DFT results

[DFT (LDA)] In2Al2GaP5 (indium aluminum gallium phosphide) (C2): calculated E_g (direct) = 1.681 eV
[DFT (LDA)] Al3PAsBi (Imm2) (remark: doubtful): m_h* (harmonic average over directions) = 0.188 m0
[DFT-PBEsol] Sc3InAlN5 (scandium indium aluminum nitride) (R3m), +1% biaxial strain parallel to (0001): a-axis lattice constant = 3.170 Å, c-axis length = 38.16 Å, calculated density = 5.200 g/cm^3, mean distance to the closest neighbouring atom = 2.207 Å, shortest bond length from N to its first coordination sphere = 2.130 Å, maximum distance from N to its first-shell neighbors = 2.324 Å
[rev-vdW-DF2] BST 50/50 (Amm2), -1% biaxial strain parallel to (010): calculated electronic band gap = 1.97 eV [observed: BaSrTi2O6 (alloy, Pm-3m): band gap 3.46 eV (film, optical absorption edge)]
[DFT-r2SCAN] AlCNi3 (Pm-3m): lowest optical phonon frequency at Γ (imaginary shown as negative) = 110.3 1/cm
[SevenNet-0 (machine-learned potential)] TiAgAl2 intermetallic (P4/mmm), 6 GPa: lowest optical phonon frequency at Γ (imaginary shown as negative) = 112.5 1/cm
[DFT-PBE] tausonite (strontium titanium oxide), +3% strain along the [111] axis, no transverse cell relaxation: mean distance to the closest neighbouring atom = 2.150 Å, shortest bond length from O to its first coordination sphere = 1.991 Å, maximum distance from O to its first-shell neighbors = 1.991 Å
[DFT-PBEsol] hexaboron monoxide (R-3m): static dielectric constant = 6.4
[RPBE] ScInN2 (scandium indium nitride) (Cm) (remark: doubtful): m_h* (harmonic average over directions) = 1.385 m0
[DFT-r2SCAN] Fe3PtNi8 intermetallic (Pmmm): magnetization M = 1.32 μB per atom
[DFT-PBE] BaBiO2I (Cmcm): calculated E_g (direct) = 3.290 eV
[optB88-vdW] Sr6GaN5 (strontium gallium nitride) (P63/mcm): calculated E_g (direct) = 0.479 eV